First-principles data

## Ga2 Hf6 Ni1 (P-62m, No. 189), uniaxial [0001] strain of -1.5%
SOGGA results
mean atomic volume: 18.4 Å³/atom

## La1 N4 Na2 Re1 (I-4, No. 82)
HSE06 results
mean atomic volume: 17.6 Å³/atom

## Al15 La3 O37 Ti5 (Cc, No. 9)
r2SCAN+D3(BJ) results
remark: doubtful: the cell isn't fully relaxed
mean atomic volume: 10.3 Å³/atom
experiment: volume 9.93 Å³/atom (293 K, diffraction)

## Co1 Ge2 (P42/mnm, No. 136), +1% biaxial strain parallel to (001)
AM05 results
mean atomic volume: 16.4 Å³/atom

## Hg3 Mg1 Se2 Te2 (Cmm2, No. 35)
PBEsol results
mean atomic volume: 31.1 Å³/atom

## V10Ru (C2/m)
PET-OMat-S (machine-learned potential) results
mean atomic volume: 13.4 Å³/atom

## NaAlSiO4 (C2)
r2SCAN results
mean atomic volume: 13.3 Å³/atom
experiment: NaAlSiO4 (P32): volume 13.44 Å³/atom (300 K, diffraction)

## WPt6Ti5 (Cmmm)
r2SCAN+D3(BJ) results
mean atomic volume: 15.0 Å³/atom

## In2ZrSe3 (P21/m), +1.2% biaxial strain in the (010) plane
r2SCAN+rVV10 results
mean atomic volume: 27.7 Å³/atom

## H4 Si1 (C2/c, No. 15), P = 2 GPa
HSE06+D3 results
remark: doubtful: two programs disagree under rev-vdW-DF2
mean atomic volume: 10.3 Å³/atom

## Be3 Mg1 Se4 (P-43m, No. 215)
GFN1-xTB (tight binding) results
mean atomic volume: 18.6 Å³/atom

## B1 In3 N2 P2 (P3m1, No. 156), P = 3 GPa
AM05 results
mean atomic volume: 16.7 Å³/atom